{"compound": "B1 lithium chloride(100) slab", "method": "r2SCAN", "ionization potential (IP) [eV]": 7.43}
{"compound": "trigonal ZrNb2C3", "space_group": "#164", "method": "revTPSS", "formation energy per atom [eV per atom]": -0.78}
{"compound": "La2NiO4", "space_group": "Cmce", "method": "r2SCAN+U", "volume per atom [Å3/atom]": 13.7, "experiment": "volume = 13.44 Å³/atom (diffraction)"}
{"compound": "Ni3Cu5", "space_group": "R-3m", "method": "r2SCAN", "remark": "the magnetic order is undecided", "largest local moment [Bohr magnetons]": 0.82, "magnetization [T]": 0.26, "absolute spin polarisation at the Fermi level [%]": 44, "energy gain of the FM state over the most stable alternative spin configuration [meV per magnetic atom]": 1}
{"compound": "monoclinic Cu2HgSiTe2S2", "space_group": "#5", "method": "HSE06", "theoretical minimum direct band gap [eV]": 1.05}
{"compound": "nickeline (nickel monoarsenide)", "method": "r2SCAN", "r2SCAN Fermi-surface spread of the superconducting gap Δk, including any spin-orbit correction [%]": 153, "r2SCAN London penetration depth λL in the clean limit, including any SOC correction [nm]": 36, "ξ_clean (r²SCAN, incl. spin-orbit coupling correction, if any) [nm]": 940, "product λ⟨ω²⟩ of EPC constant and mean square phonon frequency in r2SCAN, with any SOC correction [meV²]": 133, "r2SCAN logarithmically averaged phonon energy ħω_log, with the spin-orbit coupling correction if any [meV]": 13.5, "depairing critical current density in the clean limit [MA/cm²]": 8.3}
{"compound": "Be2GeSiP4", "space_group": "I-4", "method": "r2SCAN", "bulk modulus B0 [GPa]": 95}
{"compound": "Cu3VSe4", "space_group": "P-43m", "system": "(211) surface", "method": "r2SCAN", "remark": "may be polar", "surface energy γ [J/m2]": 0.65}
{"compound": "chalcopyrite cadmium silicon diarsenide", "method": "HSEsol", "remark": "without LO-TO splitting", "maximum zone-center phonon frequency (no LO-TO splitting) [1/cm]": 403}
{"compound": "monoclinic BiScO4", "space_group": "#13", "method": "r2SCAN+rVV10", "volume per atom [Å3/atom]": 12.5}
{"compound": "cubic AuInAl", "space_group": "#216", "method": "r2SCAN", "volume per atom [Å3/atom]": 20.8}
{"compound": "tetragonal TiPt8", "space_group": "#139", "method": "r2SCAN", "theoretical band gap [eV]": 0.00}